We ran r2SCAN meta-GGA on HoZnSbO (space group P4/nmm) and found that its mean atomic volume is 19 Å^3/atom.
When NiK2P (space group #63) is calculated with r2SCAN meta-GGA, the mean atomic volume is 25 Å^3/atom.
When NaAsSeS (space group #9) is calculated with r2SCAN+rVV10, the mean atomic volume is 24 Å^3/atom.
When Au2K (P63/mmc) is measured, the volume is 22.34 Å³/atom (diffraction). When Au2K (space group #227) is calculated with r2SCAN meta-GGA, the mean atomic volume is 22 Å^3/atom.
We ran r2SCAN meta-GGA on Cs2RbSbO3 (space group P21) and found that its mean atomic volume is 26 Å^3/atom.
We ran r2SCAN meta-GGA on CaHfN2 (space group P4/nmm) (no spin) and found that its mean atomic volume is 16 Å^3/atom.
When OsZrH6 (space group #216) is calculated with r2SCAN meta-GGA, the mean atomic volume is 9 Å^3/atom.
We ran r2SCAN+rVV10 on NbWO2Cl4 (space group Cm) and found that its mean atomic volume is 19 Å^3/atom.
When Pb3TlRb2F9 (space group #157) is calculated with DFT (PBEsol), the mean atomic volume is 19 Å^3/atom.
We ran r2SCAN meta-GGA on SnNaAsTe (space group #29) and found that its mean atomic volume is 33 Å^3/atom.
When NaH3F4 (space group #155) is calculated with r2SCAN meta-GGA, the mean atomic volume is 11 Å^3/atom.
Experimentally, SnTe (Fm-3m) has a volume of 31.11 Å³/atom (diffraction). We ran r2SCAN+rVV10 on SnTe (space group P63/mmc) and found that its mean atomic volume is 32 Å^3/atom.
We ran r2SCAN meta-GGA on TlZn2Li2P3 (space group #44) and found that its mean atomic volume is 18 Å^3/atom.
When MgGeSb2 (space group #115) is calculated with r2SCAN+rVV10, the mean atomic volume is 31 Å^3/atom.
We ran r2SCAN meta-GGA on CuTi2 (space group #140) and found that its mean atomic volume is 16 Å^3/atom.
When PdTeS (space group #9) is calculated with r2SCAN+rVV10, the mean atomic volume is 21 Å^3/atom.
When MgLi2GeS4 (space group #31) is calculated with r2SCAN meta-GGA, the mean atomic volume is 21 Å^3/atom.
As measured, V2Ta (Fd-3m) has a volume of 15.29 Å³/atom (diffraction). We ran DFT (PBEsol) on C15 V2Ta and found that its mean atomic volume is 15 Å^3/atom.
When Na4H(OH)3 (space group Cm) is calculated with r2SCAN meta-GGA, the mean atomic volume is 11 Å^3/atom.
When Y2C2HBr (space group Cm) is calculated with r2SCAN+rVV10, the mean atomic volume is 17 Å^3/atom.
When ScLiB2C2 (space group #36) is calculated with r2SCAN meta-GGA, the mean atomic volume is 8 Å^3/atom.
We ran r2SCAN meta-GGA on Bi3KO4I2 (space group #38) and found that its mean atomic volume is 23 Å^3/atom.
When AlAg4PtO2 (space group #164) is calculated with r2SCAN meta-GGA, the mean atomic volume is 14 Å^3/atom.
We ran r2SCAN meta-GGA on SnTh2Te (space group #166) and found that its mean atomic volume is 33 Å^3/atom.
We ran DFT (PBE) on LiSrAl (space group P-6m2) and found that its mean atomic volume is 28 Å^3/atom.
As measured, HgF2 (Fm-3m) has a volume of 14.17 Å³/atom (diffraction). We ran optB86b-vdW on HgF2 (space group #225) and found that its mean atomic volume is 14 Å^3/atom.
When W3Cd2Cs2O12 (space group #146) is calculated with r2SCAN meta-GGA, the mean atomic volume is 25 Å^3/atom.
When SnHgRb2S4 (space group #121) is calculated with r2SCAN meta-GGA, the mean atomic volume is 28 Å^3/atom.
We ran r2SCAN meta-GGA on TlRbI3Br (space group #107) and found that its mean atomic volume is 45 Å^3/atom.
We ran DFT (PBEsol) on BeThSi (space group #187) and found that its mean atomic volume is 19 Å^3/atom.
We ran r2SCAN meta-GGA on TaCaLiS4 (space group #62) and found that its mean atomic volume is 24 Å^3/atom.
When BaSi8 (space group #164) is calculated with r2SCAN meta-GGA, the mean atomic volume is 22 Å^3/atom.